First-principles data

crystal & space group & functional & remark & result & observed \\
\hline
Sr2P7Br & P21/m & HSE06 & - & calculated smallest direct band-gap energy Eg,dir 2.52 eV; calculated Eg (with SOC) 2.15 eV & - \\
BiLaSe₃ & P2₁/m & HSE06 & - & calculated smallest direct band-gap energy Eg,dir 1.47 eV; calculated Eg (with SOC) 0.79 eV; calculated smallest direct gap including spin–orbit coupling (SOC) 0.79 eV & - \\
Cd₂TeO₅ & C2/c & HSE06 & - & calculated smallest direct band-gap energy Eg,dir 2.25 eV; calculated Eg (with SOC) 2.25 eV; calculated smallest direct gap including spin–orbit coupling (SOC) 2.25 eV & - \\
In₂AgPo₃I & Cm & HSE06 & - & calculated smallest direct band-gap energy Eg,dir 0.58 eV; calculated Eg (with SOC) 0.00 eV & - \\
Rh₃Fe₂CuS₈ & R3m & HSE06 & - & calculated smallest direct band-gap energy Eg,dir 1.08 eV & - \\
NpSr₃O₆ & R3̄ & HSE06 & - & calculated smallest direct band-gap energy Eg,dir 4.41 eV & - \\
MoBr₃Cl & C2/m & HSE06 & - & calculated smallest direct band-gap energy Eg,dir 0.34 eV & - \\
TlZnRhF6 & Imma & HSE06 & - & calculated smallest direct band-gap energy Eg,dir 3.67 eV; calculated Eg (with SOC) 3.59 eV; calculated smallest direct gap including spin–orbit coupling (SOC) 3.63 eV & - \\
DyLa₂Cs₃Te₆ & C2/m & HSE06 & 4f levels left out & calculated smallest direct band-gap energy Eg,dir 2.53 eV; calculated Eg (with SOC) 1.84 eV; calculated smallest direct gap including spin–orbit coupling (SOC) 2.42 eV & - \\
Hf₂ON₂ & P1 & HSE06 & - & calculated smallest direct band-gap energy Eg,dir 3.27 eV; calculated Eg (with SOC) 3.15 eV; calculated smallest direct gap including spin–orbit coupling (SOC) 3.26 eV & - \\
ScUS3 & Cmcm & HSE06 & - & calculated smallest direct band-gap energy Eg,dir 0.17 eV & - \\
Ba₂TeSe₄ & P2₁/m & HSE06 & - & calculated smallest direct band-gap energy Eg,dir 1.50 eV; calculated Eg (with SOC) 1.45 eV; calculated smallest direct gap including spin–orbit coupling (SOC) 1.45 eV & - \\
β-GaBr₂ & - & HSE06 & - & calculated smallest direct band-gap energy Eg,dir 4.24 eV; calculated Eg (with SOC) 4.11 eV & - \\
NbYO₄ & P2/c & HSE06 & - & calculated smallest direct band-gap energy Eg,dir 5.33 eV; calculated Eg (with SOC) 4.98 eV & NbYO4 (monoclinic fergusonite, C2/c): band gap 4.55 eV (powder, UV-vis diffuse reflectance), band gap 4.56 eV (powder, 300 K, diffuse reflectance) \\
RuBaOF₄ & Pbcm & r²SCAN & - & calculated smallest direct band-gap energy Eg,dir 0.61 eV & - \\
Cs₅OBrCl₂ & Immm & HSE06 & - & calculated smallest direct band-gap energy Eg,dir 1.95 eV; calculated Eg (with SOC) 1.96 eV & - \\
ZrTm₃Li₃Se₈ & R3̄m & HSE06 & 4f levels left out & calculated smallest direct band-gap energy Eg,dir 2.02 eV & - \\
Ca₂PO₄Br & Pbcm & HSE06 & - & calculated smallest direct band-gap energy Eg,dir 5.91 eV; calculated Eg (with SOC) 5.89 eV & - \\
Tl₆Se₂S & C2/m & HSE06 & - & calculated smallest direct band-gap energy Eg,dir 1.04 eV; calculated Eg (with SOC) 0.59 eV; calculated smallest direct gap including spin–orbit coupling (SOC) 0.86 eV & - \\
ordered Ga₀.₅Al₀.₅Sb & P4̄m2 & HSE06 & - & calculated smallest direct band-gap energy Eg,dir 1.26 eV; calculated Eg (with SOC) 0.87 eV; calculated smallest direct gap including spin–orbit coupling (SOC) 1.03 eV & - \\
NiNp & Fd3̄m & r²SCAN & - & calculated smallest direct band-gap energy Eg,dir 0.17 eV; calculated Eg (with SOC) 0.00 eV & - \\
HgSrSiS₄ & Ama2 & HSE06 & - & calculated smallest direct band-gap energy Eg,dir 3.33 eV; calculated Eg (with SOC) 2.93 eV; calculated smallest direct gap including spin–orbit coupling (SOC) 3.31 eV & - \\
SmSI & R3̄m & HSE06 & 4f levels left out & calculated smallest direct band-gap energy Eg,dir 3.61 eV; calculated Eg (with SOC) 3.18 eV; calculated smallest direct gap including spin–orbit coupling (SOC) 3.50 eV & - \\
CsCmMo₂O₈ & Pccm & HSE06 & - & calculated smallest direct band-gap energy Eg,dir 4.95 eV; calculated Eg (with SOC) 4.29 eV & - \\